Computed values

| crystal | space group | case | method | remark | result | lab value |
|---|---|---|---|---|---|---|
| Rb₅AgO₂Te | P4/mmm | Pb(Ag) center, substitution level 1/4 | SOGGA | - | total spin moment per cell 1 μB; maximum site-projected spin moment 0.130 μB | - |
| gamma-silver tungstate | - | - | HSE | - | ρ 7.328 g cm⁻³; mean NN distance 1.994 angstrom; lattice constant a 9.437 angstrom; average distance from W to its 4 nearest neighbors 1.785 angstrom | a = 9.335 Å (powder X-ray diffraction); Ag2WO4 (high-temperature, Pnn2): density = 7.88 g/cm³ |
| SrLaAuSTe₂ | Cmcm | - | PBEsol+D3(BJ) | - | CBM effective mass 0.21 m0 | - |
| Mg₂FeCu₇In₂ | Pm | distant pair | HSE12s | - | D(E) averaged from about 0.4 eV below to about 0.4 eV above EF 0.341 states/eV per atom; spin polarization P close to the Fermi level -2.28 %; total spin moment per cell 5.516 μB; maximum site-projected spin moment 3.114 μB | - |
| manganese(II) bromide (MnBr₂) | P6₃mc | - | r2SCAN+rVV10 | - | lattice constant a 3.844 angstrom; cell length c 12.53 angstrom | - |
| Pd₂Au₈Ag | C2/m | (001)-oriented surface, thickness t = 12.3 Å | HSE | - | D(E) averaged from about 0.2 eV below to about 0.2 eV above EF 0.256 states/eV per atom | - |
| CuHf2Bi3 | P-4m2 | neutral Bi vacancy (5-fold site), 24-atom cell, from the pure elements | r²SCAN | - | ΔEf 2.1 eV | - |
| Na₂Li₂PbSb₂ | - | (101̄1) surface slab, thickness ≈ 8 Å, indices referred to the ordered cell | GGA-PBEsol | - | EA 3.3 eV | - |
| Zr₃Fe₂Si₃ | Cmcm | Ge(Si) center (next to 2 Fe and 7 Zr), substitution level 1/18 | r2SCAN+SOC | - | D(E) averaged from about 0.4 eV below to about 0.4 eV above EF 0.761 states/eV per atom | - |
| Pb2Sn4S3Se3 | P-3m1 | (10-10) surface, 3.6 Å film | r²SCAN | - | surface energy γ 0.4 J/m^2 | - |
| Cd₂Zn₃S₅ | Cm | neutral Va(S) center (site 2 of 5), pure-element reservoirs, 30-atom supercell | r2SCAN+D4 | - | ΔEf 3.8 eV | - |
| La₆CN₂O₃ | C2/m | neutral Laᵢ center, 36 atoms per supercell | OFR2 | - | D(E) averaged from about 0.4 eV below to about 0.4 eV above EF 0.333 states/eV per atom | - |
| CsK2InCl6 | R3 | Se substituting for Cl (site 1 of 2), 1 in 18 | mBJ | - | total spin moment per cell 1 μB; maximum site-projected spin moment 0.654 μB | - |
| Al4N2PAs | P3m1 | Si substituting for As, 1 in 4 | r²SCAN | - | substitution energy 1.5 eV | - |
| AuCu₅Zn₂ | Pbam | - | HISS | - | D(E) averaged from about 0.4 eV below to about 0.4 eV above EF 0.204 states/eV per atom | - |
| Ba₂Ag₄Bi₃Sb | P4̄m2 | neutral Va(Ag) center (site 3 of 3), pure-element reservoirs, 30-atom supercell | HSE | doubtful: it includes the strain energy of another functional's geometry | ΔEf 0.4 eV | - |
| Al₇P₂As₃Sb₂ | R3m | neutral Va(As) center (site 3 of 3), 56 atoms per supercell | DSH | doubtful | total spin moment per cell 0.500 μB; maximum site-projected spin moment 0.040 μB | - |
| Zr₄V₄RuNi₃ | Amm2 | neutral Ru(Zr) center (next to 6 Ni, 1 Ru, 5 V and 4 Zr), 36 atoms per supercell | GGA-PBEsol | - | D(E) averaged from about 0.4 eV below to about 0.4 eV above EF 1.092 states/eV per atom | - |
| full-Heusler ZrNi₂In | - | (110)-oriented surface, thickness t = 8.8 Å | MS-PBEl | doubtful: it includes the strain energy of another functional's geometry | surface energy γ 1.6 J/m^2 | - |
| Ga2GeO5 | Pnnm | Sn substituting for Ga (6-fold site), 1 in 8 | PBEsol+D3(BJ) | doubtful: it includes the strain energy of another functional's geometry | substitution energy 1.6 eV | - |
| Co₂PtPd | P4/nmm | (100)-oriented surface, thickness t = 4.0 Å | HSE | - | net spin moment 1.3 μB per atom | - |
| minium (red lead) | - | Au(Pb) center (3-fold site), substitution level 1/12 | vdW-DF-cx | doubtful: it includes the strain energy of another functional's geometry | substitution energy 3.1 eV | - |
| Au₂CuSn₃ | C2/m | - | GGA-PBEsol | - | bulk elastic modulus 91 GPa | - |
| Sc₆PtSe₂ | P6̄2m | (101̄0)-oriented surface, thickness t = 12.9 Å | r²SCAN | - | vacuum work function 3.3 eV | - |